Computed values

## KPbBi in P63mc
HSE06 results
calculated direct gap Eg,dir: 0.572 eV

## Bi₂Sb₂S₃Te₃ in Pm, no. 6
LDA results
calculated direct gap Eg,dir: 0.475 eV

## titanium oxide (TiO₂) in Pnma, no. 62
PBEsol results
calculated direct gap Eg,dir: 3.287 eV
observed: TiO2 (anatase, I41/amd): smallest direct gap 3.98 eV (experiment quoted from earlier work)

## LuOBr in R-3m, no. 166, free-standing 2D crystal, number of layers: 2
LDA results
calculated direct gap Eg,dir: 3.779 eV

## (1 0 0) MgHg₄STe₄ surface in I-4m2, no. 119, thickness t = 9.1 Å
PBEsol+D3 results
calculated direct gap Eg,dir: 0.863 eV

## BaSrAgBi intermetallic in F-43m, no. 216
HSEsol results
remark: doubtful
calculated direct gap Eg,dir: 0.627 eV

## ZnGePAs in Cc, (010) surface, 3.9 Å film
r2SCAN+D3(BJ) results
calculated direct gap Eg,dir: 1.470 eV

## sodium platinum sulfide (Na₂PtS₂) in Immm, no. 71, (0 1 0) face, thickness t = 6.6 Å
HISS+SOC results
calculated direct gap Eg,dir: 3.441 eV

## beryllium zinc sulfide (BeZnS₂) in Cm, no. 8, (11-20) face, thickness t = 5.4 Å
HSEsol results
calculated direct gap Eg,dir: 3.382 eV

## (0 0 1) PbVO₃Cl surface in Pnma, no. 62, thickness t = 7.1 Å
r2SCAN+rVV10 results
calculated direct gap Eg,dir: 2.591 eV
observed: bulk PbVO3Cl (Pnma): band gap 2.25 eV (powder, diffuse reflectance)

## Cd3HgS4 in Pmn21, (010) surface, 14.3 Å film
HSE06 results
calculated direct gap Eg,dir: 2.010 eV

## AcHO2 in P21
HISS results
calculated direct gap Eg,dir: 5.946 eV

## CdZn4O5 in I-4, (100) surface, 3.7 Å film
r2SCAN+D4 results
calculated direct gap Eg,dir: 1.742 eV

## MgCd3S3Se in P3m1, (11-20) surface, 4.1 Å film
HSE06 results
calculated direct gap Eg,dir: 3.482 eV

## (11-20) CsHSe surface in R3m, no. 160, thickness t = 16.8 Å
HSE06 results
calculated direct gap Eg,dir: 3.692 eV

## strontium indium arsenide (Sr₃In₂As₄) in C2/m, no. 12, (0 1 0) face, thickness t = 8.7 Å
HSE12s results
calculated direct gap Eg,dir: 1.034 eV

## KTaO3 in C2/c, (001) surface, 10.5 Å film
r2SCAN results
calculated direct gap Eg,dir: 4.237 eV
observed: bulk KTaO3 (Pm-3m): smallest direct gap 4.35 eV (single crystal, spectroscopic ellipsometry)

## (0 1 0) Zn₃Se₂Te surface in Cc, no. 9, thickness t = 18.4 Å
PBEsol results
calculated direct gap Eg,dir: 1.472 eV

## HgI2 in I41/amd, sheet, 2 layers
HSE06+D3 results
calculated direct gap Eg,dir: 2.547 eV
observed: bulk HgI2 (P42/nmc): band gap 2.13 eV (300 K)

## BeZn2Se2Te in P3m1, (11-20) surface, 6.0 Å film
PBEsol results
calculated direct gap Eg,dir: 1.957 eV

## WSTe in Pm, no. 6
rVV10 results
calculated direct gap Eg,dir: 1.084 eV

## Mg2Cd3STe4 in Imm2, (100) surface, 9.0 Å film
HSEsol results
calculated direct gap Eg,dir: 2.675 eV

## beryllium zinc telluride (BeZn₃Te₄) in I-42m, no. 121, (1 0 0) face, thickness t = 8.9 Å
HISS results
calculated direct gap Eg,dir: 1.942 eV

## CsAcTe2 in R-3m, (11-20) surface, 9.7 Å film
r2SCAN results
calculated direct gap Eg,dir: 2.249 eV

## ordered Mg₀.₇₅Zn₀.₂₅O in Cm, no. 8
HSE06 results
calculated direct gap Eg,dir: 4.315 eV

## magnesium hafnium oxide (Mg₂HfO₄) in C2/m, no. 12, (1 0 0) face, thickness t = 15.8 Å
PBEsol results
calculated direct gap Eg,dir: 3.937 eV

## (1 1 0) AgAsO₃ surface in C2/m, no. 12, thickness t = 16.3 Å
HSE06 results
calculated direct gap Eg,dir: 2.168 eV

## lithium rhodium sulfide (LiRhS₂) in P-3m1, no. 164, (10-10) face, thickness t = 9.3 Å
HSE06 results
calculated direct gap Eg,dir: 0.701 eV

## BiSO₃F in P2₁/m, no. 11
HSE06 results
calculated direct gap Eg,dir: 4.511 eV
hole eff. mass (directional harmonic avg.): 0.895 m_e

## Na₂TlPO₄ in I-42m, no. 121
PBEsol results
calculated direct gap Eg,dir: 3.489 eV

## ordered W₀.₅Mo₀.₅S₂ in Cmm2, no. 35
r2SCAN+rVV10 results
calculated direct gap Eg,dir: 1.806 eV
observed: W0.5Mo0.5S2 (alloy, P63/mmc): smallest direct gap 1.86 eV (300 K, A exciton transition energy, exciton binding not added)

## (1 0 0) Ba₄PBiO surface in I4mm, no. 107, thickness t = 10.2 Å
HISS+SOC results
calculated direct gap Eg,dir: 0.489 eV